First-principles data

Compound	Space group	Case	Functional	Remark	Result	experiment
xenotime YPO4	-	(110) face, thickness t = 4.9 Å	DFT (r2SCAN)	-	E_vac − E_CBM 2.56 eV	-
CoTa3S6	P6322	-	LAK	-	density of states within about 0.4 eV of the Fermi energy 0.305 states/eV per atom	-
TiAl	P-6m2, no. 187	(11-20) face, thickness t = 5.8 Å	DFT (PBE)	-	density of states within about 0.2 eV of the Fermi energy 0.707 states/eV per atom	-
LaY2LuO6	Pm	neutral Y vacancy (4-fold site), 30-atom cell, from the pure elements	DFT (PBE)	doubtful: it includes the strain energy of another functional's geometry	defect formation enthalpy ΔHf 11.93 eV	-
TiO2	Pnma, no. 62	-	DFT (PBE)	-	cell volume per atom 17.0 Å^3/atom	TiO2 (P42/mnm): volume 10.41 Å³/atom (diffraction)
AlN	P-6m2, no. 187	-	vdW-DF	-	cell volume per atom 13.1 Å^3/atom	AlN (P63mc): volume 10.43 Å³/atom (diffraction)
ordered FeS0.5Se0.5	P4/nmm, no. 129	(001) biaxial strain, ε∥ = +1.5%	rev-vdW-DF2	doubtful	density of states within about 0.4 eV of the Fermi energy 0.691 states/eV per atom	-
MoN	P6_3/mmc, no. 194	(10-10) face, thickness t = 7.4 Å	DFT (PBEsol)	-	electron work function 4.81 eV	MoN (phase not stated): work function 5.33 eV (capacitor top electrode material)
ordered Sc0.75Al0.25N	P4/mmm, no. 123	neutral missing Sc atom (site 2 of 2), pure-element reservoirs, 32-atom supercell	DFT (PBE)	doubtful: it includes the strain energy of another functional's geometry	defect formation enthalpy ΔHf 8.73 eV	-
MnP-type NiSi	Pnma, no. 62	Ge incorporated on the Si sublattice, Ge doping level: 25%	DFT (PBE)	-	density of states within about 0.4 eV of the Fermi energy 0.282 states/eV per atom	-
M'-YTaO4	P2/c, no. 13	(010) face, thickness t = 16.3 Å	DFT (PBEsol)	-	average nearest-neighbor distance 1.964 Å; slab thickness d between the centres of the outermost atoms 15.40 Å; minimum atomic pair distance r_min 1.844 Å	-
WHfO4	Pmmm, no. 47	-	DFT (PBE)	-	calculated energy gap 0.00 eV	-